With r²SCAN, we obtain for monoclinic Ca3Al2O6 [P21] a volume of 13.7 Å³/atom. When Ca3Al2O6 (Pm-3m) is measured, the volume is 13.43 Å³/atom (diffraction). With r²SCAN, we obtain for dilute-limit Sn incorporation in cubic Zr4BN3 [Pm-3m] a solution energy of Sn of 5.13 eV, a dissolution energy of tin at saturation of 6.30 eV and a lattice volume change per dissolved tin atom of 2.1 Å³. Calculations on triclinic Li12Pa3IrSe16 [P1] with r²SCAN (remark: the magnetic order is undecided) yield a maximum atomic magnetic moment μ_max of 0.63 μB, a magnetization of 0.03 T and a magnetic energy difference ΔE = E_other − EFM (lowest-energy other order) of -2 meV per magnetic atom. With r2SCAN+rVV10, we obtain for cubic AgIn31P32 [P-43m] a volume of 25.4 Å³/atom.